Sc2S3 (C2/m) / PBE0 / calculated band gap: 2.67 eV [measured: Sc2S3 (Fddd): optical gap = 2.53 eV (at an unstated temperature, by diffuse reflectance, on a powder)]
rhombohedral HfSn3S8 (R-3m, #166) / HSE06@PBE / calculated band gap: 1.52 eV
tetragonal LaMnPS (P4/nmm, #129), pressurized to 12 GPa / DFT-PBEsol / calculated band gap: 0.00 eV
α-anhydrous magnesium chloride (R-3m, #166), biaxially strained by +1.2% in the (0001) plane / GW (G0W0@PBE) / calculated band gap: 7.96 eV [measured: unstrained MgCl2 (R-3m): band gap = 9.2 eV]
vacancy-ordered double perovskite Cs2TeCl6 (Fm-3m), -0.8% uniaxial strain along [110] / hybrid DFT (HSE06) / calculated band gap: 3.57 eV [measured: unstrained Cs2TeCl6 (Fm-3m): optical gap = 2.51 eV (powder, optical absorption edge)]
trigonal CrCdSTe (P3m1, #156), uniaxial strain ε = +1% along [1-100] / DFT (r2SCAN) / calculated band gap: 0.00 eV
monoclinic Cs2GeSe3 (C2/m, #12) / PBE0 / calculated band gap: 3.41 eV
Ba2LaSbO6 (R-3) / GW (G0W0@PBEsol) / calculated band gap: 5.94 eV